Calculated properties

With PBEsol, we obtain for the (100) face of tetragonal ordered HgSe<sub>0.5</sub>Te<sub>0.5</sub> (P-4m2, #115) (20.2 Å film) a surface energy of 0.18 J/m2.
With PBEsol, we obtain for post-perovskite calcium iridate a density of states within about 0.4 eV of the Fermi level of 0.504 states/eV per atom, a spin polarisation near the Fermi level of -4.92 % and a largest spin moment on one atom of 0.233 μB.
Calculations on tetragonal RuPt<sub>5</sub>Pd<sub>4</sub> (P4/mmm, #123) with N12 yield a density of states within about 0.2 eV of the Fermi level of 1.663 states/eV per atom.
With r²SCAN, we obtain for the (11-20) surface of PtFeO2 (R-3m) (8.3 Å film) a net moment of 1.18 μB/atom.
With N12, we obtain for tetragonal Ca<sub>4</sub>Zn<sub>3</sub>In (I4/mmm, #139) a density of states within about 0.2 eV of the Fermi level of 0.603 states/eV per atom.
With r²SCAN, we obtain for substitutional S on the O site in cubic Ba<sub>3</sub>MgO (Pm-3m, #221) (1 in 8) a density of states within about 0.4 eV of the Fermi level of 0.895 states/eV per atom.
In the lab, InP (F-43m) shows a density of 4.81 g/cm³. In the lab, InP (P63mc) shows a = 4.142, c = 6.801 Å (nanostructure, X-ray diffraction). Calculations on wurtzite indium phosphide with r²SCAN yield a lattice constant a of 4.168 Å, a lattice constant c of 6.842 Å, a density of 4.704 g/cm³, a mean distance to the nearest neighbour of 2.555 Å and a mean distance from P to its 4 nearest neighbours of 2.557 Å.
Calculations on neutral antisite Ga on the Te sublattice in a sheet of ordered GaTe<sub>0.5</sub>Se<sub>0.5</sub> (32-atom cell) with r²SCAN (remark: doubtful) yield an ionization energy of 5.01 eV.